Computed values

With LAK, we obtain for BaIr [R-3m, no. 166] a near-Fermi-level density of states (DOS, window half-width ≈ 0.2 eV) of 1.346 states/eV per atom and a Fermi-surface average of v_F of 2.930 10⁵ m/s.
With DFT (PBEsol), we obtain for ordered HgTe₀.₂₅S₀.₇₅ [P-43m, no. 215] an average volume per atom of 27.7 Å³ per atom.
Calculations on La2BiSb [P4/mmm] with r2SCAN meta-GGA yield a calculated E_gap of 0.00 eV.
With HSE06 hybrid DFT, we obtain for A7 antimony (-0.5% (11-20) biaxial strain) (remark: doubtful: the k-mesh, or the interpolation on it, may be too coarse) a near-Fermi-level density of states (DOS, window half-width ≈ 0.2 eV) of 0.050 states/eV per atom.
Calculations on Sc₃In₂Al [P4/mmm, no. 123] with DFT (PBEsol) yield a near-Fermi-level density of states (DOS, window half-width ≈ 0.2 eV) of 0.861 states/eV per atom, an unscreened plasma energy averaged over polarisation directions of 3.497 eV, an in-plane Drude plasma frequency of 3.689 eV, a (ρλ)_avg over directions of 15.54 10⁻¹⁶ Ω m², a ρλ perpendicular to the c-axis of 14.22 10⁻¹⁶ Ω m² and a ρλ product along [001] of 19.12 10⁻¹⁶ Ω m².
With DFT (PBEsol), we obtain for ZrTa₂W₃ [P4/mmm, no. 123] (same cell size and shape as ZrTa₂Nb₃) a near-Fermi-level density of states (DOS, window half-width ≈ 0.2 eV) of 1.049 states/eV per atom, an unscreened plasma energy averaged over polarisation directions of 6.283 eV, an in-plane Drude plasma frequency of 7.061 eV, a c-axis Drude plasma frequency of 4.326 eV, a (ρλ)_avg over directions of 6.824 10⁻¹⁶ Ω m² and a ρλ perpendicular to the c-axis of 5.404 10⁻¹⁶ Ω m².
With PBEsol+D3(BJ), we obtain for AlSCl [P21/m] a calculated E_gap of 3.90 eV.
With HSE06 hybrid DFT, we obtain for ScHgZnAl [F-43m, no. 216] (same cell size and shape as ScAgZnAl) a lowest ω_opt(Γ) (< 0 if imaginary) of 121.0 cm^-1.
Calculations on Zr₃TiC [Pm-3m, no. 221] with HSEsol+SOC (remark: without LO-TO splitting) yield a top zone-centre optical mode of 553 cm^-1.
Calculations on Ti₄PtCu [P4/mmm, no. 123] (same cell size and shape as Ti₄PtAg) with r2SCAN meta-GGA (remark: without LO-TO splitting) yield a top zone-centre optical mode of 289 cm^-1.
With M06-SX, we obtain for indium niobate [I-4m2, no. 119] a calculated smallest direct gap of 4.428 eV.
With r2SCAN meta-GGA, we obtain for Ti₆SeO₅ [P-62m, no. 189] (+2% (10-10) biaxial strain) a lowest ω_opt(Γ) (< 0 if imaginary) of 154.0 cm^-1.
With PET-OMat-S (machine-learned potential), we obtain for Ga₃AlPBi₃ [Amm2, no. 38] an arithmetic mean of the Voigt and Reuss shear moduli of 21.57 GPa, a Hill-averaged Young's modulus of 54.91 GPa, an isotropic Poisson ratio (VRH) of 0.273, a longitudinal wave speed c_L in a polycrystal of 3.357 km s⁻¹, a polycrystalline shear wave velocity of 1.877 km s⁻¹ and an elastic Debye temperature θ_D of 199.5 K.
With DFT (PBEsol), we obtain for ZnGeN2 [R-3m] (remark: without LO-TO splitting) a top zone-centre optical mode of 628 cm^-1. Experimentally, ZnGeN2 (Pna21) has a highest zone-centre phonon of 785.9 cm⁻¹ (single crystal, polarized micro-Raman).
Calculations on zincblende boron phosphide (+2% strain along [110], no Poisson relaxation) with GLLB-SC yield a calculated smallest direct gap of 3.801 eV. Experiment gives BP (F-43m) a smallest direct gap of 4.25 eV (film, photo- and electroreflectance).
Calculations on BaScGeF [P4/nmm, no. 129] (+2% (110) biaxial strain) with r2SCAN+D3(BJ) (remark: without LO-TO splitting) yield a top zone-centre optical mode of 260 cm^-1.
Calculations on Na₂Ga₂TeSe₃ [C2, no. 5] with SevenNet-0 (machine-learned potential) yield an average volume per atom of 28.9 Å³ per atom.
Calculations on In₃AlSbPAs₂ [Cm, no. 8] with HISS yield an average volume per atom of 27.2 Å³ per atom.
With HSE06 hybrid DFT, we obtain for Zr₄AlN₃ [Pm-3m, no. 221] a lowest ω_opt(Γ) (< 0 if imaginary) of 110.8 cm^-1.
Calculations on fergusonite lutetium niobate [C2/c, no. 15] with optPBE-vdW yield an E_form of -3.40 eV/atom.
With DFT-LDA, we obtain for TaZn₂Al [P4/mmm, no. 123] (remark: doubtful: it includes the strain energy of another functional's geometry) an E_form of -0.19 eV/atom.
With DFT-LDA, we obtain for W₄Ru [I4/m, no. 87] a near-Fermi-level density of states (DOS, window half-width ≈ 0.2 eV) of 0.863 states/eV per atom.
With HSE06 hybrid DFT, we obtain for Ta₃Ru₄Cu [Pmmm, no. 47] (+4.5% uniaxial deformation along [001]) an average volume per atom of 15.3 Å³ per atom.
With rVV10, we obtain for Ni5PTe2 [I4/mmm] an average volume per atom of 16.9 Å³ per atom.